Computed values

## ordered Zr0.5Ti0.5O2 (I-4m2), biaxially strained by -3% in the (001) plane
rigid-ion Morse (force field) results
ΔE vs. the undeformed cell: 30.71 meV atom⁻¹
direction-averaged in-plane stress σip (positive for tension): -12.80 GPa

## Ca2HfRuO6 (P4/mmm)
SevenNet-0 (machine-learned potential) results
lowest zone-center optical phonon frequency (negative if imaginary): -135.4 cm^-1

## Li2PdAg (Fm-3m)
DFT (PBE) results
atomic volume: 14.6 A^3/atom

## TaSiC2 (P3m1), (0001)-plane biaxial strain: +1%, cell clamped out of plane
DFT (PBE) results
computed electronic band gap: 0.00 eV

## SrPbTi2O6 (Imm2), -1.5% [001] uniaxial strain
PBE+U results
electron effective mass: 0.82 m₀

## ordered LiTa0.5Nb0.5O3 (C2)
SevenNet-0 (machine-learned potential) results
lowest zone-center optical phonon frequency (negative if imaginary): 26.14 cm^-1

## Ti3Nb3Al2C4 (P-3m1), biaxially strained by -3% in the (10-10) plane
RPBE results
DOS near EF (about ±0.4 eV): 0.314 states/eV per atom

## Ge3C (P-6m2)
DFT (PBE) results
ΔEf: 0.58 eV/atom

## ordered MoSe1.5Te0.5 (P3m1)
GW (G0W0@PBE) results
remark: doubtful
computed electronic band gap: 0.90 eV
measured: MoSe1.5Te0.5 (alloy, P63/mmc): optical gap = 1.42 eV (1 layer, photoluminescence peak)

## Co2NiGe6 (P-3m1)
PET-OMat-S (machine-learned potential) results
bulk elastic modulus: 126 GPa

## Cu3Sc2AlO6 (C2/m)
PBE0 results
computed direct gap Eg,dir: 4.477 eV

## Fe3Co5B4 (Amm2), +2% [010] uniaxial strain
DFT (PBE) results
atomic volume: 8.9 A^3/atom

## ordered Sn0.125Si0.375Ge0.5 (Amm2), biaxially strained by +2.4% in the (001) plane
HSE06 hybrid DFT results
computed direct gap Eg,dir: 0.539 eV

## YSc4GaN6 (Cmmm), biaxially strained by -0.8% in the (010) plane
DFT (PBEsol) results
remark: doubtful: the gap is so narrow that the bands may be crossed or inverted
computed direct gap Eg,dir: 0.228 eV

## AlGa3O6 (R3), +1% biaxial strain in the (0001) plane
PBE+D3 results
electron effective mass: 0.25 m₀

## Cd2ZnS3 (P3m1)
DFT (PBE) results
atomic volume: 23.9 A^3/atom

## ScTaO4 (Cmc21)
MACE-MPA-0+D3(BJ) (machine-learned potential) results
lowest zone-center optical phonon frequency (negative if imaginary): 56.71 cm^-1

## ZnSiO3 (Imm2), biaxially strained by +1% in the (010) plane
rigid-ion Morse (force field) results
atomic volume: 9.2 A^3/atom
measured: unstrained ZnSiO3 (C2/c): volume = 11.05 Å³/atom (diffraction)

## Y2O2Te (I4/mmm), (001)-plane biaxial strain: +2%, cell clamped out of plane
GW (G0W0@PBE) results
computed electronic band gap: 2.05 eV

## ordered PbHf0.5Ti0.5O3 (P4mm)
PBE+U results
electron effective mass: 0.32 m₀

## Cd2HfGeO6 (R3)
DFT (PBE) results
electron effective mass: 0.27 m₀

## ordered In0.75Ga0.25Se0.5S0.5 (P3m1), biaxially strained by -3% in the (0001) plane
r²SCAN+rVV10 results
remark: without LO-TO splitting
highest Γ-point phonon frequency: 313 cm^-1

## NaNb4O5F (P4/mmm), +1% biaxial strain in the (001) plane
DFT (PBEsol) results
DOS near EF (about ±0.4 eV): 0.241 states/eV per atom
ΔE vs. the undeformed cell: 3.659 meV atom⁻¹
direction-averaged in-plane stress σip (positive for tension): 4.894 GPa

## YScIn2N4 (R-3m), under uniaxial strain of -4.5% in the [11-20] direction, other dimensions fixed
r2SCAN meta-GGA results
remark: without LO-TO splitting
highest Γ-point phonon frequency: 636 cm^-1

## IrPdNi2Si4 (Pm), +2% biaxial strain in the (010) plane, other dimensions held
DFT (PBEsol) results
DOS near EF (about ±0.2 eV): 0.293 states/eV per atom
ΔE vs. the undeformed cell: 12.79 meV atom⁻¹
direction-averaged in-plane stress σip (positive for tension): 7.510 GPa

## TiMoAl4 (Amm2)
RPBE results
DOS near EF (about ±0.2 eV): 0.649 states/eV per atom

## SnSi6C7 (R3m), under uniaxial strain of +3% in the [1-100] direction, other dimensions fixed
PET-OMat-S (machine-learned potential) results
ΔE vs. the undeformed cell: 12.45 meV atom⁻¹
longitudinal stress in uniaxial tension (+) or compression (−): 11.51 GPa

## La2RuAlO6 (I4/m), biaxially strained by -0.75% in the (001) plane
DFT (PBEsol) results
strain perpendicular to the (001) plane: 0.594 %

## WSeTe, sheet, +1% biaxial strain in its plane
DFT (PBEsol) results
remark: without LO-TO splitting
highest Γ-point phonon frequency: 280 cm^-1

## BiSbSeTe2 (Cm), biaxially strained by -1.5% in the (001) plane
PBE+D3(BJ) results
ΔE vs. the undeformed cell: 2.754 meV atom⁻¹
direction-averaged in-plane stress σip (positive for tension): -0.939 GPa

## AsF5 (P63/mmc)
rev-vdW-DF2 results
electron effective mass: 0.86 m₀

## ordered CsPbCl1.5Br1.5 (Pmmm)
DFT (PBE) results
hole effective mass mh* harmonically averaged over directions: 0.165 m₀